Calculated properties

1. Co₂ZrSi₆ (cobalt zirconium silicide) [P-3m1]: TPSS calculated electronic band gap 0.00 eV
2. B11 TiAu [P4/nmm]: TPSS calculated electronic band gap 0.00 eV
3. α-Zr₂N₂S, +2.4% biaxial strain in the (11-20) plane: HSE06@PBE calculated electronic band gap 1.61 eV; vs measured: Zr2N2S (P63/mmc): optical gap = 2.9 eV (film, nanostructure, 99 nm, ellipsometry)
4. Ba₃ZrTi₂O₉ (barium zirconium titanium oxide) [Amm2], +3% biaxial strain in the (100) plane, other dimensions held: DFT-PBE calculated electronic band gap 2.87 eV
5. Co2AlNi [Pmmm]: DFT-PBEsol calculated electronic band gap 0.00 eV
6. Pt₂Hf₂S₇Se [Cm], on the lattice of Hf2Sn2S7Se: DFT-PBEsol calculated electronic band gap 0.64 eV
7. Pb₂HfTiO₆ (lead hafnium titanium oxide) [Pmm2]: rev-vdW-DF2 calculated electronic band gap 2.33 eV
8. AlBN₂ [P3m1], +1.5% biaxial strain in the (0001) plane: DFT (LDA) calculated electronic band gap 3.74 eV
9. BAlSb₂ [P-4m2]: revTPSS calculated electronic band gap 0.00 eV
10. Sc₂GaN₃ (scandium gallium nitride) [P-3m1], -0.5% biaxial strain in the (0001) plane: GW (G₀W₀@PBE) calculated electronic band gap 1.74 eV
11. MgZnO₂ (magnesium zinc oxide) [P3m1], +3.6% biaxial strain in the (0001) plane: HSE06@PBE calculated electronic band gap 3.34 eV; vs measured: Mg0.5Zn0.5O (alloy): band gap = 4.5 eV (film)
12. ScInGa₂O₆ (scandium indium gallium oxide) [R3], +2.4% biaxial strain in the (0001) plane: DFT-PBE calculated electronic band gap 2.47 eV
13. Cs2NaNiF6 [Fm-3m]: DFT-PBEsol calculated electronic band gap 0.00 eV
14. LuVHg intermetallic [I4mm]: DFT-PBE (remark: not the ground state) calculated electronic band gap 0.00 eV
15. NbTa₂CN₂ [Pm], +0.75% uniaxial strain along [010]: DFT-PBEsol calculated electronic band gap 0.00 eV
16. GeSi₃O₈ [Cmmm], +3.38% shear strain between [010] and [001]: GW (G₀W₀@PBE) calculated electronic band gap 6.60 eV
17. BAl₃As₄ [Amm2]: HSE06@PBE calculated electronic band gap 1.19 eV
18. Ge₂SeTe, isolated sheet, +2% uniaxial strain in its plane, at right angles to a shortest lattice vector: LDA+SOC calculated electronic band gap 0.57 eV
19. Cu₂GaAlS₄ (copper gallium aluminum sulfide) [I-4]: DFT-PBE calculated electronic band gap 1.13 eV
20. Ge3Si3N8 [R3], -3% biaxial strain in the (0001) plane: PBE0@PBE calculated electronic band gap 5.60 eV
21. Mg₂GeSnN₄ [Pc], -1% biaxial strain in the (001) plane: DFT-PBE calculated electronic band gap 1.75 eV
22. LaAgO₂ (lanthanum silver oxide) [R-3m], +1% uniaxial strain along [0001]: HSE06@PBE calculated electronic band gap 4.29 eV
23. Au₃CsPCl [P3m1]: DFT (LDA) calculated electronic band gap 0.50 eV
24. w-BN [P63mc], at 8 GPa: B3LYP calculated electronic band gap 7.26 eV; vs measured: BN (phase not stated) at ambient pressure: band gap = 6.4 eV (300 K, indirect)